MACE-MPA-0 (machine-learned potential) predicts that tetragonal AuAl8 in I4/mmm, no. 139 has a volume of 16.4 Å^3/atom.

HSE predicts that tetragonal Lu4CGa2 in I4/mmm, no. 139 has a volume of 22.4 Å^3/atom.

HSE predicts that orthorhombic Na2InGaTe4 in Pmm2, no. 25 has a volume of 36.2 Å^3/atom.

DFT-LDA gives B2 LiCl a volume of 16.0 Å^3/atom. When LiCl (Fm-3m) is measured, the volume is 17.00 Å³/atom (diffraction).

HSE gives ZrIr in P4/mmm a volume of 17.5 Å^3/atom. When ZrIr (Pm-3m) is measured, the volume is 18.26 Å³/atom (diffraction).

r2SCAN+SOC predicts that tetragonal Sr4CaZn in P4/mmm, no. 123 (-2.4% biaxial strain in the (001) plane) has a volume of 43.2 Å^3/atom.

r2SCAN+D3(BJ) gives orthorhombic CSe2 in Pbcn, no. 60 a volume of 29.6 Å^3/atom.

MACE-MPA-0+D3(BJ) (machine-learned potential) gives thiourea phase I (CH4N2S) (at 4 GPa) a volume of 9.1 Å^3/atom.

GGA-PBEsol gives tetragonal Nb7Ge in I4/mmm, no. 139 (-1.5% uniaxial strain along [110]) a volume of 17.1 Å^3/atom.

r²SCAN predicts that monoclinic TaMoV2GeSi in Pm, no. 6 has a volume of 14.5 Å^3/atom.

GGA-PBEsol predicts that cubic ZnIr2Ge in Fm-3m, no. 225 has a volume of 13.7 Å^3/atom.

HSE predicts that hexagonal In2SnO in P6_3/mmc, no. 194 has a volume of 20.6 Å^3/atom.

vdW-DF-cx predicts that rhombohedral VSiC2 in R3m, no. 160 has a volume of 11.0 Å^3/atom.

SevenNet-l3i5 (machine-learned potential) gives orthorhombic TaNiCu2 in Pmmn, no. 59 a volume of 13.0 Å^3/atom.

DFT-LDA predicts that Mg4PdCu3 in P4/mmm has a volume of 14.5 Å^3/atom.

BEEF-vdW predicts that Ca2In in P-62m has a volume of 34.2 Å^3/atom. In experiments on Ca2In (Pnma), the volume is 32.53 Å³/atom (diffraction).